Crystal, Symmetry, Case, Theory, V/N [Å^3/atom], expt.
TiSiO4, P-3m1, -, MACE-MPA-0 (machine-learned potential), 20.6, -
elemental rhodium, Fm-3m, -, GFN1-xTB (tight binding), 14.3, volume 13.75 Å³/atom (diffraction)
L12 Pt3In, Pm-3m, -, AM05, 15.9, volume 15.86 Å³/atom (diffraction)
GeSi3O8, C2/m, biaxially strained by -0.8% in the (001) plane, SevenNet-0 (machine-learned potential), 8.4, -
open-framework elemental silicon (Si24), -, -, DFT (r2SCAN), 21.8, Si (Fd-3m): volume 20.02 Å³/atom (diffraction)
cubic AlLaO3, -, +1% uniaxial strain parallel to [110], DFT-LDA, 10.5, unstrained AlLaO3 (Pm-3m): volume 11.11 Å³/atom (diffraction)
SnSiO4, Cmmm, -, r2SCAN+D3(BJ), 9.8, -
Ga4Sn3Pb, I-42m, at 0.5 GPa, MACE-MPA-0 (machine-learned potential), 24.3, -
trigonal GST225, -, -, DFT-LDA, 28.1, -
NbZn2, Fd-3m, -, optB88-vdW, 15.0, NbZn2 (P63/mmc): volume 15.02 Å³/atom (diffraction)
Rb3TaO8, I-42m, -, DFT (r2SCAN), 16.8, volume 16.76 Å³/atom (diffraction)
HfGePbO6, P2, -, PET-OMAD-S+D3(BJ) (machine-learned potential), 21.4, -
SiGe, I-4m2, -, DFT (PBE), 21.9, -
La2BAlO6, P4/mmm, -, DFT (PBEsol), 10.0, -
Hf3Ni2Si3, Cmcm, -, SevenNet-0 (machine-learned potential), 15.3, volume 15.35 Å³/atom (diffraction)
strontium metaplumbate, P3m1, -, MACE-MPA-0 (machine-learned potential), 15.6, SrPbO3 (Pnma): volume 14.54 Å³/atom (diffraction)